Calculated properties

Q: What does PBEsol give for Co3 Fe1 In4 Ti8 in P1 (at 8 gigapascals)?
A: The V/N is 15.3 A^3/atom.

Task: estimate the r2SCAN result for Hf2 Rh3 Y2 in R-3m.
Answer: V/N 21.1 A^3/atom

Q: What does r2SCAN give for Cd4SeSTe2 in I-4?
A: The V/N is 31.0 A^3/atom.

Task: estimate the optB88-vdW result for F6 Mn2 Pb1 in P-31m (non-spin-polarized).
Answer: V/N 13.9 A^3/atom

Q: What does HSE06 give for hexagonal La2O3?
A: The V/N is 16.3 A^3/atom.
Experimentally, La2O3 (Ia-3) has a volume of 18.62 Å³/atom (diffraction).

Task: estimate the r2SCAN+rVV10 result for C2 Ge2 Sn1 in Imm2.
Answer: V/N 16.4 A^3/atom

Q: What does r2SCAN give for Al4 Cu1 Ru1 in C2/m?
A: The V/N is 13.8 A^3/atom.

Q: What does r2SCAN give for La3 Lu2 O9 Y1 in P3m1 (under biaxial strain of -2% in the (10-10) plane)?
A: The V/N is 14.5 A^3/atom.